HSE06 gives K$_3$BS$_3$ (space group P2$_1$/c, No. 14) a mean atomic volume of 27.5 Å³/atom. In the lab, K3BS3 (P21/c) shows a volume of 25.76 Å³/atom (diffraction).